Computed values

- Ta3VO10 (space group Pm), (001) plane strained biaxially by +3.6%: LDA average volume per atom 13.6 Å3/atom
- rutile iridium dioxide, uniaxial [001] strain of +2%: r2SCAN average volume per atom 10.7 Å3/atom; vs observed: unstrained IrO2 (P42/mnm): volume 10.68 Å³/atom (diffraction)
- Hf3TaFe8 (space group P3m1): PBE average volume per atom 13.9 Å3/atom
- MgZnO2 (space group R3m), (10-10) plane strained biaxially by +2%: rigid-ion Morse (force field) average volume per atom 12.1 Å3/atom
- LaTaO4 (lanthanum tantalate) (space group Cmmm): PBE average volume per atom 15.0 Å3/atom; vs observed: LaTaO4 (Cmc21): volume 13.72 Å³/atom (diffraction)
- GaAlO3 (space group R32), (0001) plane strained biaxially by +1.5%: LDA average volume per atom 9.2 Å3/atom
- SiSn (space group F-43m): MS2 average volume per atom 27.0 Å3/atom
- TiSiGe (space group C2/m), (001) plane strained biaxially by -1.2%: LDA average volume per atom 14.2 Å3/atom